Computed values

NiTe2O5 [P-1] by r2SCAN+U → V/N 14 Å^3/atom [experiment: NiTe2O5 (Pnma): volume = 14.20 Å³/atom (diffraction)]
B22P3SeS3 [P-3m1] by DFT (r2SCAN) → V/N 11 Å^3/atom